Computed values

[HSE] Zr2TiGa2(100) surface in #127, 10.5 Å thick film: net magnetic moment μ = 0.49 μB/atom
[N12] Cd6Se5Te in P31m, (10-10) surface, 6.5 Å film (remark: doubtful: it includes the strain energy of another functional's geometry): surface energy σ = 0.22 J/m2
[SevenNet-l3i5+D3(BJ) (machine-learned potential)] Sr3Nb2O8 in #166: formation energy = -2.88 eV per atom
[GGA-PBEsol] SrPdZnSn2(100) surface in #129, 6.8 Å thick film: surface energy σ = 0.89 J/m2
[DD-r2SCANH] ilmenite-type LN in #148, sulfur atom occupying an oxygen lattice site, substituted fraction x = 1/24: calculated max. energy gap near E_F = 4.944 eV, calculated gap between the highest occupied and lowest unoccupied levels = 4.944 eV; vs measured: undoped LiNbO3 (R3c): band gap 3.76 eV (powder, diffuse reflectance)
[HSE] Sn3Si5CGe7 in #8, neutral silicon vacancy (site 3 of 5), pure-element reservoirs, 48-atom supercell (remark: doubtful: it includes the strain energy of another functional's geometry): E_f = 3.25 eV
[HSE] Ca2Pd3 in #64: calculated electronic band gap = 0.00 eV
[HSE] Cu2B2S3Se in #5, tellurium atom occupying a sulfur lattice site (site 2 of 2), substituted fraction x = 1/12: calculated max. energy gap near E_F = 2.406 eV, calculated gap between the highest occupied and lowest unoccupied levels = 2.406 eV
[GGA-PBEsol] MoRu4Co in #187: net magnetic moment μ = 0.20 μB/atom
[HSE12] HfZr7N8 in #12: electronic density of states near the Fermi level (within about 0.4 eV) = 0.272 states/eV per atom
[GGA-PBEsol] CdZn2S2Se in R3m, neutral Se vacancy, 24-atom cell, from the pure elements: E_f = 1.57 eV
[GGA-PBEsol] Hf4Si4TeS3 in I4mm: energy relative to the composition-weighted average of HfSiS and HfSiTe in their P4/nmm forms = 56.71 meV atom⁻¹
[MACE-MPA-0 (machine-learned potential)] La5SnTe4 in #87: G_VRH = 23.82 GPa, VRH-averaged elastic modulus E = 61.86 GPa, C11 = 112.4 GPa, C12 = 28.86 GPa, C13 = 11.49 GPa, C33 = 131.6 GPa
[GGA-PBEsol] ScAlO3 perovskite in Pnma, Ge substituting for Al, 25% Ge (remark: doubtful): total magnetization of the cell = 0.301 Bohr magnetons, maximum local spin moment = 0.080 Bohr magnetons
[GGA-PBEsol] MgLa2CoC in #123, aluminum atom occupying a cobalt lattice site, substituted fraction x = 1/6: substitution energy E_sub = 0.09 eV
[AM05] MgCd3Te4 in #215, sulfur atom occupying a tellurium lattice site, substituted fraction x = 1/16 (remark: doubtful: it includes the strain energy of another functional's geometry): substitution energy E_sub = -0.43 eV
[HSEsol] magnesium hafnate(10-11) surface in #148, 4.4 Å thick film: calculated electronic band gap = 5.34 eV
[HSE] Hf4NbC2N3(110) surface in #107, 4.5 Å thick film (remark: doubtful): work function Φ = 3.00 eV
[GGA-PBEsol] LaIrAuGa2 in #129: lowest ω_opt(Γ) (< 0 if imaginary) = 40.31 cm⁻¹
[MS1] InAuZrTe3, (010) film, about 8 Å thick (on the ordered crystal's own axes): work function Φ = 3.99 eV
[rMS-RPBEl] NaZr2AsTe2(11-20) surface in #166, 4.0 Å thick film: valence band maximum below the vacuum level = 3.98 eV
[GGA-PBEsol] SnGe2Si13 in P-42m, neutral Ge vacancy (site 2 of 2), 32-atom cell: average outward breathing displacement of the defect's nearest neighbours = -0.148 angstrom, maximum atomic displacement in the host lattice = 0.172 angstrom
[HSE] Ca4PBr5 in #12: calculated max. energy gap near E_F = 2.997 eV, calculated gap between the highest occupied and lowest unoccupied levels = 2.997 eV
[HISS] Ca5Ge3 in #140, neutral calcium vacancy (4-fold site), supercell of 32 atoms (remark: doubtful: the average over energy may be far from the value at the Fermi level itself, and can even change the other way): electronic density of states near the Fermi level (within about 0.4 eV) = 0.448 states/eV per atom
[HSE12s] perovskite YVO3(001) surface in #62, 5.2 Å thick film (remark: doubtful: this k-mesh is coarse for a metal): valence band maximum below the vacuum level = 5.53 eV
[r²SCAN] molybdenum monophosphide in #109: calculated electronic band gap = 0.00 eV; vs measured: MoP (P-6m2): band gap 0 eV (a metal, no gap)
[r2SCAN+rVV10] cotunnite HfO2 in Pnma, (010) surface, 9.9 Å film: valence band maximum below the vacuum level = 7.44 eV
[SevenNet-0 (machine-learned potential)] Sr2CaNbO6 in P21/c, neutral Sr-on-Ca antisite, 40-atom cell, from the pure elements: E_f = 0.68 eV
[HSE] Zr3NiO in #63, germanium atom occupying a nickel lattice site, substituted fraction x = 1/6: electronic density of states near the Fermi level (within about 0.4 eV) = 0.489 states/eV per atom
[HSE] Ba4PdAu in C2/c (remark: doubtful: it includes the strain energy of another functional's geometry): formation energy = -0.49 eV per atom
[rVV10] Sn3Ge3Cl16 in P1: formation energy = -1.03 eV per atom
[r²SCAN] Lu4PtCd in #216, neutral cadmium vacancy, supercell of 24 atoms: average outward breathing displacement of the defect's nearest neighbours = 0.029 angstrom, maximum atomic displacement in the host lattice = 0.072 angstrom